First-principles data

## rhombohedral InAlAsSb [R3m, #160]
DFT-PBEsol results
V/N: 28.5 Å^3/atom

## NbOS [Cmmm]
SevenNet-0 (machine-learned potential) results
remark: without LO-TO splitting
highest Γ-point phonon frequency: 496 cm⁻¹

## rhombohedral MnCr₂TiO₆ [R3, #146]
DFT-PBEsol results
formation energy from the elements: -2.22 eV per atom

## YAl3O6 [R-3]
DFT-PBEsol results
crystal density: 4.034 g cm⁻³
average nearest-neighbor distance: 1.899 Å
cell parameter a: 4.878 Å
unit-cell parameter c: 15.94 Å
avg. NN distance at the Y site (6 neighbors): 2.273 Å

## delafossite AgTaN2 [R-3m]
PET-MAD-S 1.6 (machine-learned potential) results
V/N: 13.5 Å^3/atom

## rhombohedral BaTiO₃, +1.2% isotropic strain within the (0001) plane
DFT-PBE results
hole effective mass (harmonic mean over directions): 1.500 m0
energy difference ΔE with respect to the unstrained lattice: 2.907 meV/atom
mean in-plane stress (negative in compression): 3.172 GPa

## tetragonal PtAgCu₂ [P4/mmm, #123]
DFT-PBE results
remark: doubtful
average electron speed at the Fermi level: 8.176 10⁵ m/s

## GeBi4Te7 [P-3m1], -0.5% uniaxial strain along [0001]
WC results
calculated E_gap: 0.36 eV
experiment: unstrained GeBi4Te7 (P-3m1): band gap 0.22 eV (0 K, intrinsic conductivity against temperature)

## tetragonal CsPbCl₃ [I4/mcm, #140]
PBE+D3 results
formation energy from the elements: -1.73 eV per atom

## rhombohedral HfSi₄C₄Sn [R3m, #160]
rev-vdW-DF2 results
formation energy from the elements: -0.06 eV per atom

## Mn3Al [Fm-3m]
DFT-PBE results
remark: not the ground state
mean density of states in a window of roughly ±0.2 eV centred on EF: 1.343 states/eV per atom
average electron speed at the Fermi level: 1.533 10⁵ m/s
spin polarization near the Fermi level: 22.50 %
Hill shear modulus: 89.76 GPa
isotropic Young's modulus in the Voigt–Reuss–Hill (VRH) scheme: 230.0 GPa
stiffness matrix element C11: 239.2 GPa

## fluorite-type NiSi₂, [110] axis strained uniaxially by -2%
DFT-PBEsol results
mean density of states in a window of roughly ±0.2 eV centred on EF: 0.297 states/eV per atom
average electron speed at the Fermi level: 6.462 10⁵ m/s
energy difference ΔE with respect to the unstrained lattice: 2.428 meV/atom
uniaxial stress σ (positive in tension): -3.232 GPa

## hexagonal TaReS₄ [P-6m2, #187], under 6 GPa
rev-vdW-DF2 results
V/N: 16.8 Å^3/atom

## Sb2Te3 [R-3m], at 2 GPa
r2SCAN+D3(BJ) results
V/N: 31.0 Å^3/atom
experiment: Sb2Te3 (R-3m) at ambient pressure: volume 31.97 Å³/atom (302 K, diffraction)

## monoclinic ordered Zr₀.₅Ti₀.₅O₂ [Pc, #7], [100] axis strained uniaxially by +1.5%
DFT-PBEsol results
longest Ti–neighbour distance in the first coordination sphere: 2.063 Å
average lateral strain: -0.465 %

## w-AlN, -0.8% isotropic strain within the (0001) plane
hybrid DFT (HSE06) results
calculated E_gap: 5.93 eV
experiment: unstrained AlN (wurtzite, P63mc): band gap 6.28 eV (300 K)

## tetragonal ordered InP₀.₅Sb₀.₅ [P-4m2, #115]
MACE-MPA-0 (machine-learned potential) results
stiffness matrix element C44: 26.67 GPa
Voigt-Reuss-Hill Poisson ratio ν_VRH: 0.329
HV (empirical estimate): 2.876 GPa
polycrystalline longitudinal sound velocity: 3.828 km s⁻¹
aggregate shear-wave velocity VS: 1.935 km s⁻¹
Debye temperature from elastic constants: 205.1 K

## WSSe, sheet, +1.5% biaxial strain in its plane
hybrid DFT (HSE06) results
calculated E_gap: 2.12 eV

## monoclinic ordered Ge₀.₇₅Si₀.₂₅ [C2/m, #12], under uniaxial strain of +3% in the [001] direction, other dimensions fixed
DFT (LDA) results
minimum optical phonon frequency ω_min at the Γ point (imaginary modes negative): 62.13 cm⁻¹

## rhombohedral PbCdSe₂ [R-3m, #166], -1.5% isotropic strain within the (0001) plane
DFT (r2SCAN) results
cell parameter a: 4.122 Å
unit-cell parameter c: 41.80 Å
crystal density: 7.734 g cm⁻³
average nearest-neighbor distance: 2.922 Å
shortest Se nearest-neighbour distance: 2.847 Å
longest Se–neighbour distance in the first coordination sphere: 3.052 Å

## cubic Mg₃MnO₄ [Pm-3m, #221], -1% isotropic strain within the (001) plane
DFT-PBEsol results
maximum site-projected spin moment: 4.234 μB
energy difference ΔE with respect to the unstrained lattice: 1.973 meV/atom
mean in-plane stress (negative in compression): -3.091 GPa

## hexagonal CrSi₂ [P6₄22, #181]
DFT-PBEsol results
minimum optical phonon frequency ω_min at the Γ point (imaginary modes negative): 205.4 cm⁻¹

## rhombohedral Na₃AsS₃ [R3c, #161]
DFT-PBEsol results
Debye temperature from elastic constants: 269.4 K

## cubic TiO₂ [Fd-3m, #227]
GLLB-SC results
remark: doubtful
hole effective mass (harmonic mean over directions): 1.689 m0
experiment: TiO2 (anatase, I41/amd): hole mass 0.8 m_e (298 K)

## trigonal BaSr₂Ti₃O₉ [P-3m1, #164]
DFT-PBEsol results
remark: doubtful
hole effective mass (harmonic mean over directions): 1.236 m0

## β-PtAl
AM05 results
mean density of states in a window of roughly ±0.2 eV centred on EF: 0.341 states/eV per atom

## Y2ScInN4 [R-3m]
PET-OMAD-S (machine-learned potential) results
V/N: 13.0 Å^3/atom

## ordered PbS₀.₅Se₀.₅, sheet, both in-plane lattice constants changed by -1.5%
DFT-PBEsol results
average nearest-neighbor distance: 2.737 Å
thickness between the outermost atoms: 2.797 Å
shortest Pb nearest-neighbour distance: 2.683 Å

## BiSbSe2Te, sheet, +1% biaxial strain in its plane
PW91 results
calculated smallest direct gap: 1.138 eV

## monoclinic YLuTa₂O₈ [C2, #5], [010] axis strained uniaxially by +3%
PBE0@PBE results
calculated E_gap: 6.72 eV

## cubic BaSrTi₂O₆ [Fm-3m, #225]
hybrid DFT (HSE06) results
calculated smallest direct gap: 3.195 eV
experiment: BaSrTi2O6 (alloy, Pm-3m): smallest direct gap 3.96 eV (film, optical transmittance)

## orthorhombic NbWO₄ [Cmmm, #65], -0.8% isotropic strain within the (001) plane
DFT-PBE results
energy difference ΔE with respect to the unstrained lattice: 2.469 meV/atom
mean in-plane stress (negative in compression): -4.059 GPa